First-principles data

1. CsScBr2Cl in P4/mmm, +1.5% biaxial strain in the (110) plane: DFT-PBEsol calculated band gap 0.0 eV
2. CdZnSi in P-6m2, at p = 8 GPa: DFT-PBE a-axis lattice constant 4.137 angstrom, length of lattice vector c 10.52 angstrom, mass density 6.576 g/cc, mean distance to the closest neighbouring atom 2.558 angstrom
3. Pb2SSe in P4/mmm, +2% uniaxial strain along [001]: BLYP (remark: without LO-TO splitting) maximum zone-center phonon frequency (no LO-TO splitting) 83 cm^-1
4. Cu2ScN2I in I-4m2: SevenNet-l3i5 (machine-learned potential) formation enthalpy -0.3 eV per atom
5. ScVZn2 in P4/mmm: SevenNet-l3i5 (machine-learned potential) formation enthalpy -0.2 eV per atom
6. Pb2Sn2SeTe3 in P4/mmm: DFT-PBE a-axis lattice constant 4.543 angstrom, length of lattice vector c 12.79 angstrom, mass density 7.007 g/cc, mean distance to the closest neighbouring atom 3.155 angstrom
7. Cu2CdGeTe4 in I-4, under biaxial strain of -0.75% in the (110) plane: PET-OMAD-S (machine-learned potential) energy relative to the unstrained structure 0.764 meV/atom, average of the two in-plane principal stresses (tension taken as positive) -0.613 GPa
8. Rb2SeCl3I3 in R3m: DFT-PBEsol directional harmonic mean hole mass ⟨1/mh*⟩⁻¹ 0.869 m0
9. divanadium nitride (V2N) in P-3m1: DFT-PBE average volume per atom 11 Å³ per atom
10. 1T-tantalum(IV) sulfide in P-3m1, [1-100] axis strained uniaxially by -1%: PBE+D3(BJ) avg. transverse strain εT 0.172 %
11. SnGe3SSe3 in Pm, +3% uniaxial strain along [001]: rev-vdW-DF2 longest Se bond length in the first coordination shell 2.843 angstrom, avg. transverse strain εT -0.449 %
12. Ti3VWC5 in R3m, [0001], [1-100] shear strain component = +3%: DFT-PBE density of states within about 0.2 eV of the Fermi energy 0.401 states/eV per atom, energy relative to the unstrained structure 5.888 meV/atom, shearing stress (τ) 6.266 GPa
13. corundum-type In2O3 in R-3c, +3.6% biaxial strain in the (0001) plane: DFT-PBE a-axis lattice constant 5.781 angstrom, length of lattice vector c 14.28 angstrom, mass density 6.694 g/cc, mean distance to the closest neighbouring atom 2.198 angstrom, smallest first-neighbour distance of oxygen 2.198 angstrom, longest O bond length in the first coordination shell 2.321 angstrom; vs experiment: unstrained In2O3 (hexagonal, R-3c): density = 7.311 g/cm³; unstrained In2O3 (α, corundum, R-3c): a = 5.487, c = 14.51 Å
14. ZrW5N6 in C2/m: MACE-MPA-0 (machine-learned potential) wavenumber of the lowest-lying optical phonon at the Brillouin zone centre (negative if imaginary) -322.3 cm^-1
15. In4AlGaSb6 in P3m1, under biaxial strain of -1.6% in the (0001) plane: DFT-PBE average volume per atom 34 Å³ per atom
16. Ba2YNbO6 in Fm-3m: DFT-PBE GH 78.27 GPa, Hill-averaged Young's modulus 196.8 GPa, elastic stiffness coefficient c11 264.7 GPa, elastic stiffness coefficient c12 70.28 GPa, elastic stiffness coefficient c44 67.70 GPa; vs experiment: Young's modulus = 217 GPa (nanoindentation)
17. Ti2SiGe in Pmmm, under biaxial strain of +3% in the (001) plane: DFT-PBE density of states within about 0.2 eV of the Fermi energy 0.571 states/eV per atom, average electron speed at the Fermi level 4.334 10⁵ m/s, energy relative to the unstrained structure 13.18 meV/atom, average of the two in-plane principal stresses (tension taken as positive) 3.886 GPa
18. LaY3N4 in Cmmm, under biaxial strain of -1% in the (001) plane: DFT-PBEsol average volume per atom 15 Å³ per atom
19. CsBa2PI2 in P-6m2: DFT (r2SCAN) (remark: without LO-TO splitting) maximum zone-center phonon frequency (no LO-TO splitting) 223 cm^-1
20. Mg4Ir10CoNiB4 in P4/m, under biaxial strain of -3.6% in the (001) plane: DFT-PBEsol a-axis lattice constant 8.979 angstrom, length of lattice vector c 2.970 angstrom, mass density 15.12 g/cc, mean distance to the closest neighbouring atom 2.249 angstrom, smallest first-neighbour distance of cobalt 2.493 angstrom, longest Co bond length in the first coordination shell 2.493 angstrom
21. InGaAlP3 in C222: r2SCAN+SOC (remark: doubtful: it includes the strain energy of another functional's geometry) ΔE relative to the Imm2 configuration 0.641 meV/atom
22. TiS2 in P-3m1, +0.75% uniaxial strain along [11-20]: GFN1-xTB (tight binding) (remark: doubtful: it relaxed to a cell whose proportions differ from the given one's by over 8%) density of states within about 0.2 eV of the Fermi energy 0.361 states/eV per atom, average electron speed at the Fermi level 0.992 10⁵ m/s, energy relative to the unstrained structure 0.439 meV/atom, longitudinal stress in uniaxial tension (+) or compression (−) 0.696 GPa
23. CsTe2O6 in Fd-3m, lattice parameters set to CsSe2O6 values: r2SCAN+D4 density of states within about 0.4 eV of the Fermi energy 0.088 states/eV per atom
24. SnGeSeTe in Pmn21, +1% uniaxial strain along [001]: rev-vdW-DF2 calculated Eg (direct) 0.558 eV
25. ZnSnAsSb in R3m, +2% uniaxial strain along [1-100]: DFT-PBEsol calculated band gap 0.0 eV
26. CdGe2I6 in P-3m1, under biaxial strain of +2% in the (0001) plane: rev-vdW-DF2 (remark: doubtful) directional harmonic mean hole mass ⟨1/mh*⟩⁻¹ 1.281 m0
27. Sr2AsH in P4/mmm: PET-MAD-S 1.6 (machine-learned potential) (remark: without LO-TO splitting) maximum zone-center phonon frequency (no LO-TO splitting) 822 cm^-1
28. 2H-tungsten telluride, under biaxial strain of -1.5% in the (0001) plane: rev-vdW-DF2 lattice strain perpendicular to the (0001) planes 0.759 %
29. zirconium(IV) sulfide (ZrS2), sheet, lattice parameters set to SnS2 values: DFT-PBE calculated band gap 1.2 eV
30. ZrNiSi2 in Pmn21, +1.5% uniaxial strain along [001]: DFT-PBE average volume per atom 15 Å³ per atom
31. CrPI in P-6m2: RPBE calculated band gap 0.0 eV
32. InGa2AlO6 in R3, +2.4% biaxial strain in the (0001) plane: DFT-PBE (remark: doubtful) directional harmonic mean hole mass ⟨1/mh*⟩⁻¹ 1.719 m0